First-principles data

cubic Ge1 Ni7 (Fm-3m, no. 225); vdW-DF-C09; net magnetic moment μ: 0.30 μB per atom
TiTaIrNi5 (Pmm2), -0.5% biaxial strain in the (010) plane; HSE12; strain energy Es: 0.733 meV per atom; average in-plane stress (tensile positive): -2.033 GPa
hexagonal In1 Pb1 Sb1 (P63mc, no. 186), +3% biaxial strain parallel to (0001), zero out-of-plane strain; r2SCAN+rVV10 (remark: doubtful); mean density of states in a window of roughly ±0.2 eV centred on EF: 0.337 states/eV per atom
cubic Rh7 Zn1 (Fm-3m, no. 225); N12; average volume per atom: 13.6 Å3/atom
CdIn2HfO6 (P-6m2); DFT (LDA); formation enthalpy: -2.07 eV atom⁻¹
orthorhombic chromium ditelluride (Pnnm, no. 58), (001) in-plane biaxial strain of +0.5%; DFT-PBEsol (remark: not the ground state); mean density of states in a window of roughly ±0.2 eV centred on EF: 0.545 states/eV per atom; maximum site-projected spin moment: 2.327 μ_B; strain energy Es: 0.530 meV per atom; average in-plane stress (tensile positive): 0.762 GPa
monoclinic gallium monoarsenide (P2/m, no. 10); DFT-PBEsol; average volume per atom: 18.2 Å3/atom; vs experiment: GaAs (F-43m): volume = 22.59 Å³/atom (diffraction)
TiPt (R-3m); DFT-HSE06; computed band gap: 0.00 eV
monoclinic Mn2 Ni6 Pd1 (C2/m, no. 12); AM05 (remark: doubtful: it includes the strain energy of another functional's geometry); formation enthalpy: 0.01 eV atom⁻¹
orthorhombic carbon ditelluride (Pbcn, no. 60), at p = 1 GPa; DSH; computed lowest direct band-gap energy E_dir: 1.267 eV
cubic dicesium cerium hexachloride (Fm-3m, no. 225); DFT-r2SCAN (remark: doubtful); hole conductivity effective mass (directional harmonic mean): 2.278 m_e
C4H5F3O3 (P-1), at 1.5 GPa; HSE06+D3; computed band gap: 6.80 eV